Computed values

Task: estimate the r²SCAN+rVV10 result for diantimony triselenide [No. 14].
Answer: magnetic moment per atom 0.00 μB/atom

Q: What does r2SCAN give for LiPdCdIn [No. 216]?
A: The theoretical density is 8.20 g/cc, the energy relative to competing phases is -22 meV per atom, the E_coh is 2.78 eV atom⁻¹ and the density of states at the Fermi energy is 0.28 per eV per atom.

Q: What does r²SCAN+rVV10, with faces that a learned potential relaxed and DFT didn't give for SrTiSi2O7 [No. 63]?
A: The formation energy of a 5 nm nanoparticle from MLIP-relaxed slabs (no DFT relaxation) is -3.159 eV atom⁻¹.

Task: estimate the r2SCAN result for a (010) slab of Zr3SnC [No. 63].
Answer: surface energy σ 1.67 J/m²

Task: estimate the r²SCAN+rVV10 result for Y3Sn6N11 [No. 100].
Answer: theoretical density 5.87 g/cc, energy relative to competing phases 331 meV per atom and E_coh 4.63 eV atom⁻¹

Q: What does r2SCAN give for a (110) slab of ordered Mg0.5Hg0.25Cd0.25Se [No. 121]?
A: The surface energy σ is 0.40 J/m².

Task: estimate the r2SCAN result for La3Pt4Zn7 [C2/m].
Answer: average volume per atom 19.1 Å³/atom

Q: What does r2SCAN give for C11b NbSi2 [I4/mmm]?
A: The shear elastic modulus is 140 GPa and the elastic modulus (E) is 334 GPa.
When NbSi2 (P6222) is measured, the shear modulus is 153.2 GPa (single crystal, resonant ultrasound spectroscopy) and the Young's modulus is 362.8 GPa.

Task: estimate the PET-MAD, in a cluster expansion on structures that the potential relaxed and DFT didn't result for Zr3Al [Pm-3m].
Answer: disordering temperature T_dis (MLIP-CE) 3400 K, temperature of complete disorder from a cluster expansion fitted to a machine-learned potential 3460 K, fraction of antisite defects at 1000 K (ML potential cluster expansion) 0.0 % and E_ord (MLIP-CE) 169 meV per atom

Q: What does r²SCAN+rVV10 give for K3SnTe3 [No. 14]?
A: The shear elastic modulus is 9 GPa and the elastic modulus (E) is 23 GPa.

Task: estimate the r2SCAN result for KAgMg2F6 [No. 123].
Answer: formation energy -3.17 eV atom⁻¹

Task: estimate the r²SCAN+D4 result for tantalum trisulphide [No. 12].
Answer: bulk modulus 37 GPa